First-principles data

| Crystal | Symmetry | System | Functional | Remark | ΔH_f [eV atom⁻¹] | measured |
|---|---|---|---|---|---|---|
| Ti4C3N | Pm-3m | - | PET-MAD-S 1.6 (machine-learned potential) | - | -1.31 | - |
| In4Te5S | Cm, No. 8 | - | DFT-r2SCAN | - | -0.48 | - |
| Ni3FeB4 | Pm, No. 6 | - | MACE-MPA-0 (machine-learned potential) | - | -0.26 | - |
| CuNa2Ge2O6 | P2_1/c, No. 14 | - | DFT-PBEsol | doubtful: it includes the strain energy of another functional's geometry | -1.53 | - |
| VGaP | P-62m | - | DFT (LDA) | doubtful: it includes the strain energy of another functional's geometry | -0.30 | - |
| In3Se2S | Cm | - | SevenNet-0+D3(BJ) (machine-learned potential) | - | -0.53 | - |
| AlIn2Sb3 | P3m1, No. 156 | - | PBEsol+D3(BJ) | doubtful: it includes the strain energy of another functional's geometry | 0.01 | - |
| CoCu3F6 | P2_1/c, No. 14 | - | PBE+U | - | -1.72 | - |
| Al5In2P2As5 | R3m, No. 160 | - | DFT-PBE | - | -0.42 | - |
| AlYScN3 | P3m1, No. 156 | - | DFT-PBEsol | - | -1.61 | - |
| Sr2HfSnO6 | P4/mmm | - | DFT-PBE | - | -2.80 | - |
| TiW2Ta | Pmmm, No. 47 | - | DFT-PBEsol | - | -0.02 | - |
| SnSi3Se8 | Pmmm | - | MACE-MPA-0 (machine-learned potential) | - | -0.06 | - |
| MoWSe3Te | P3m1, No. 156 | - | SCAN | doubtful: it includes the strain energy of another functional's geometry | -0.45 | - |
| Mo2Nb2Se5Te3 | Pm, No. 6 | - | SevenNet-0 (machine-learned potential) | doubtful: it includes the strain energy of another functional's geometry | -0.64 | - |
| PtNi | P-3m1, No. 164 | - | SevenNet-l3i5 (machine-learned potential) | - | 0.10 | PtNi (P4/mmm): formation enthalpy = -19 kJ/mol (298 K, calorimetry) |
| AlVS4 | - | sheet | DFT-PBE | doubtful: it includes the strain energy of another functional's geometry | -0.74 | - |
| VWO4 | Cmmm, No. 65 | - | DFT-r2SCAN | doubtful: it includes the strain energy of another functional's geometry | -2.40 | - |
| ReTi3S8 | Pmm2, No. 25 | - | PBE+D3(BJ) | - | -1.14 | - |
| PdPt2Si | P2_1/m, No. 11 | - | DFT-PBEsol | - | -0.40 | - |
| Sn3SO6 | Cmcm, No. 63 | - | rev-vdW-DF2 | - | -1.46 | - |
| Ti4Nb2CN5 | P-3m1 | - | MS2 | doubtful: it includes the strain energy of another functional's geometry | -1.41 | - |
| Pt3CoSi4 | Pm, No. 6 | - | PET-OMat-S (machine-learned potential) | - | -0.64 | - |
| tetragonal sodium tantalum oxide | P4/mbm, No. 127 | - | DFT-PBEsol | - | -2.72 | NaTaO3 (orthorhombic perovskite, Pnma): formation enthalpy = -1378 kJ/mol (powder, 298 K, oxide melt solution calorimetry with thermochemical cycle) |